Computed values

Co7Ni2 (space group P-31m), (10-10) surface, 11.0 Å film by r2SCAN -> DOS within ~0.2 eV of E_F 0.934 states/eV per atom, DOS spin polarization near E_F -69.25 %, maximum local spin moment 2.072 μ_B
RhLa2 (space group R-3m), (11-20) face, 4.2-Å-thick slab by optPBE-vdW -> DOS within ~0.2 eV of E_F 1.645 states/eV per atom
PtNa2Se2 (space group Cmc21) by PBEsol -> volume per atom 22.3 Å³/atom
GaPd9Zr2 (space group P4/mmm), Hf on the Zr site (Hf_{Zr}), sublattice concentration 1/4 by vdW-DF2 -> DOS within ~0.4 eV of E_F 0.298 states/eV per atom
TlRbCsSb (space group Imm2), (010) face, 6.2-Å-thick slab by HSEsol -> calculated smallest direct gap 0.588 eV
Nb2Fe2O7 (space group C2/m) by PBEsol+U -> net spin moment 0.73 μB per atom
CuNbMg14 (space group P-6m2), neutral Mg vacancy (V_{Mg}) (next to 10 Mg and 2 Nb), 48-atom supercell, elemental reference states by r2SCAN -> formation energy E_f 1.65 eV
ZnRh3 (space group I4/mmm), Li on the Zn site (Li_{Zn}), sublattice concentration 1/8 by PBEsol+DMFT -> largest persistent d-electron local moment in the paramagnet 0.092 μ_B, largest equal-time local magnetic moment of any d shell 1.253 μ_B
Ga2SeTe2 (space group Cc), (010) face, 14.0-Å-thick slab by HSE06 -> calculated energy gap 1.51 eV [experiment: bulk Ga2SeTe2 (defect zincblende, vacancies without long-range order, F-43m): band gap = 1.27 eV (optical transmission and reflectance)]
hexagonal Ge2Bi2Te5 (space group P-3m1), neutral Te vacancy (V_{Te}) (next to 3 Ge), 36-atom supercell, elemental reference states by SCAN+rVV10 (remark: doubtful: it includes the strain energy of another functional's geometry) -> formation energy E_f 2.02 eV
LiNaSeO4 (space group I-4), (100) face, 5.3-Å-thick slab by HSE06 -> calculated energy gap 6.19 eV
AgPt6W (space group P4/mmm) by r2SCAN -> DOS within ~0.4 eV of E_F 0.652 states/eV per atom
Al6Cu (space group I4/mmm), (001) face, 13.4-Å-thick slab by r2SCAN (remark: doubtful) -> work function Φ 4.38 eV
Al3GaN3P (space group Cm), neutral Ga vacancy (V_{Ga}) (next to 4 N), 32 atoms per supercell by r2SCAN+D4 (remark: doubtful: the moment doesn't fit the electron count, so bands are partly filled on this k-mesh) -> calculated largest gap near E_F 0.881 eV, calculated HOMO-LUMO gap 0.000 eV
SnAu2In2 (space group P-3m1) by r2SCAN -> volume per atom 23.8 Å³/atom
Al4Cu4S4Te3Se (space group Pm) by HSE06 -> volumetric mass density 4.426 g/cm³, average nearest-neighbor distance 2.365 angstrom, unit cell dimension a 6.833 angstrom, cell length b 8.020 angstrom, c 6.867 angstrom, conventional unit cell angle β 108.4 degrees